Simulation summary

CaLaMnH6 (space group No. 216) / PBE / atomic volume: 10.4 Å³/atom
KCu2O2 (space group No. 63) / HSE06 / magnetization M: 0.00 μB per atom
BaMo(PO4)2 (space group C2/m) / r2SCAN+rVV10 / largest local moment: 1.06 μB / magnetization: 0.00 T / energy advantage of parallel spin alignment over the best alternative arrangement: -7 meV per magnetic atom [lab value: ordered moment 1.42 μB (monoclinic yavapaiite-type, for Mo, 1.5 K, neutron powder diffraction)]
Cs2BiCuCl6 (space group P4/mmm) / HSEsol / calculated smallest direct band-gap energy E_g,dir: 0.82 eV / volumetric mass density: 4.38 g/cm3 / decomposition energy (negative if stable): 61 meV per atom
LiNiFeO4 (space group No. 10) / r2SCAN / volumetric mass density: 4.47 g/cm3 / decomposition energy (negative if stable): 66 meV per atom / atomization energy per atom: 4.65 eV per atom
Na2CoSe2 (space group No. 72) / r2SCAN / volumetric mass density: 3.81 g/cm3 / decomposition energy (negative if stable): -15 meV per atom / atomization energy per atom: 3.29 eV per atom
Ra2PbSn2S5 (space group No. 7) / r2SCAN+rVV10 / mass fraction released as S in the first step: 6.1 %
Sc2Ti2As3 (space group No. 199) / r2SCAN / largest local moment: 0.10 μB / magnetization: 0.02 T / Fermi-level spin polarization magnitude: 21 %
V2SiO4 (space group No. 227) / r2SCAN+U / spin polarisation of the current along its most favourable direction: 0.0 % / largest altermagnetic band splitting: 0.00 eV / average altermagnetic (AM) splitting of opposite-spin bands: 0.000 eV / altermagnetic (AM) stabilisation energy ΔE = min(E_non-AM) − min(E_AM): -7.7 meV per magnetic atom
Zr2TcFe3 (space group No. 194) / r2SCAN / magnetization M: 0.00 μB per atom
CrRhAs (space group No. 189) / PBE / formation energy per atom: -0.25 eV per atom
elpasolite Cs2NaScBr6 (space group Fm-3m) / the RPA on formation and cohesion (on PBEsol's orbitals) / RPA formation energy: -2.04 eV per atom / cohesive energy E_coh from ACFDT-RPA: 3.24 eV per atom
anatase-type TaON / r2SCAN / atomic volume: 13.1 Å³/atom [lab value: TaON (P21/c): volume 10.66 Å³/atom (diffraction)]
Y3AuO6 (space group No. 2) / r2SCAN / atomic volume: 13.5 Å³/atom
Ca3Fe2O6 (space group No. 139) / PBE / calculated smallest direct band-gap energy E_g,dir: 1.05 eV
MgF2·5H2O (space group No. 2) / r2SCAN+D3 / calculated VBM–CBM gap: 6.28 eV